Simulation summary

triclinic In3ScGa2N6 (P1) was studied in PET-OMat-S (machine-learned potential), where its V/N equals 14.3 Å³ per atom.
Pb6Cd2TeSSe6 (I4mm) was studied in PBEsol, where its V/N equals 27.4 Å³ per atom.
Within PBEsol, rhombohedral ZnCuBa2 (R3m) is found to have a V/N of 35.4 Å³ per atom.
monoclinic BiLuO4 (P2/c) was studied in PET-MAD-S 1.6 (machine-learned potential) (remark: doubtful), where its V/N equals 12.6 Å³ per atom.
Cd4ZnSTe4 (R3m) was studied in PET-OMAD-S (machine-learned potential), where its V/N equals 31.0 Å³ per atom.
rhombohedral In5Al3Pt6Si (R3) was studied in MACE-MPA-0 (machine-learned potential), where its V/N equals 18.7 Å³ per atom.
monoclinic AlKSeS (C2) was studied in PBEsol, where its V/N equals 27.8 Å³ per atom.
orthorhombic Ta2Ti3ZrGe4 (Amm2) was studied in r2SCAN, where its V/N equals 16.7 Å³ per atom.
Within PBEsol, wurtzite-derived zinc titanium nitride is found to have a V/N of 11.8 Å³ per atom.
Within r²SCAN+SOC, TaNb3Mo4 (P2/m) is found to have a V/N of 16.7 Å³ per atom.
cubic CeMg (Pm-3m) was studied in PBEsol, where its V/N equals 26.8 Å³ per atom. Experiment gives it a volume of 29.61 Å³/atom (diffraction).
orthorhombic GaIn4P3Sb2 (Imm2) was studied in HSE06, where its V/N equals 28.0 Å³ per atom.